Simulation summary

PBE+D3(BJ) predicts that selenium (Se) (space group P3₁21) ((0001) in-plane biaxial strain of -2.4%) has a lattice parameter a of 3.964 Å, a lattice parameter c of 5.204 Å, a density of 5.554 g/cm³, a mean NN distance of 2.457 Å, a shortest bond length from Se to its first coordination sphere of 2.457 Å and a d_max from Se to its first coordination shell of 2.457 Å. In the lab, unstrained Se (trigonal A8, P3121) shows a = 4.364, c = 4.959 Å (298 K). In the lab, unstrained Se (α, blue, hexagonal, P3121) shows a density of 4.79 g/cm³ (293 K). AM05 predicts that MnP-type platinum silicide (remark: doubtful: it includes the strain energy of another functional's geometry) has a formation energy per atom of -0.74 eV atom⁻¹. In experiments on it, the formation enthalpy is -120 kJ/mol (298.15 K). PET-OMat-S+D3(BJ) (machine-learned potential) gives BiSbSeTe₂ (space group Cm) ((001) in-plane biaxial strain of +3%) a strain energy of 7.368 meV per atom and an average in-plane normal stress (+ tensile, − compressive) of 1.218 GPa. GGA-PBE gives Li₃TlTe₃ (space group Pm3̄m) a lattice parameter a of 6.025 Å, a density of 4.616 g/cm³, a mean NN distance of 3.013 Å, a shortest bond length from Tl to its first coordination sphere of 3.013 Å and a d_max from Tl to its first coordination shell of 3.013 Å.